DFT results

trigonal intermetallic MnPt$_{2}$Ni$_{9}$ (space group P-3m1) by GGA-PBEsol -> density of states N(E) averaged over approximately E$_{F}$ ± 0.4 eV 1.328 states/eV per atom, electron spin polarization in an energy window around E$_{F}$ -34.83 %, largest on-site spin moment 3.365 μB
orthorhombic ordered In$_{0.8}$Ga$_{0.2}$P (space group Imm2) by GGA-PBEsol -> V/N 24.3 Å^3/atom
orthorhombic intermetallic MnCoNi$_{6}$ (space group Pmm2), +4.5% [001] uniaxial strain by MEAM (force field) -> V/N 11.4 Å^3/atom
K2BaSi4 (space group Ima2), +1.5% biaxial strain in the (001) plane by CHGNet 0.3.0 (machine-learned potential) (remark: doubtful: it relaxed to a cell whose proportions differ from the given one's by over 8%) -> strain energy 1.127 meV atom⁻¹, average of the two in-plane principal stresses (tension taken as positive) 0.394 GPa
MgO (magnesia), +4.5% biaxial strain in (111), no Poisson relaxation by GGA-PBE -> static dielectric constant 15.9; vs lab value: unstrained MgO (rocksalt, Fm-3m): static permittivity 9.83 (300 K)
tetragonal ordered Ga$_{0.5}$Al$_{0.5}$N (space group P4/mmm), -2% [001] uniaxial strain by HSE06@PBE -> computed lowest direct band-gap energy E$_{dir}$ 3.035 eV
tetragonal KBa$_{4}$Sb$_{3}$O (space group I4/mcm), -2.25% biaxial strain in (010), no Poisson relaxation by r²SCAN+D4 -> computed electronic band gap 1.30 eV
orthorhombic silver aluminum antimonide Ag$_{6}$AlSb (space group Pmm2), +1% [010] uniaxial strain by vdW-DF-C09 -> density of states N(E) averaged over approximately E$_{F}$ ± 0.2 eV 0.278 states/eV per atom
tetragonal KNbO$_{3}$ (potassium niobium oxide) (space group P4mm) by MACE-MPA-0 (machine-learned potential) -> V/N 13.7 Å^3/atom; vs lab value: volume 12.98 Å³/atom (diffraction)
tetragonal palladium arsenide Pd$_{3}$As (space group I-4), -2% (001) biaxial strain by r²SCAN -> density of states N(E) averaged over approximately E$_{F}$ ± 0.4 eV 0.408 states/eV per atom, strain energy 4.713 meV atom⁻¹, average of the two in-plane principal stresses (tension taken as positive) -2.474 GPa
InAl5As6 (space group P3m1), +1.2% shear strain between [1-100] and [11-20] by GGA-PBEsol (remark: doubtful) -> static dielectric constant 12.5
51R-carborundum (space group R3m), +1.5% [0001] uniaxial strain by MACE-MPA-0 (machine-learned potential) -> strain energy 3.799 meV atom⁻¹, stress along the uniaxial loading direction (positive for tension) 7.603 GPa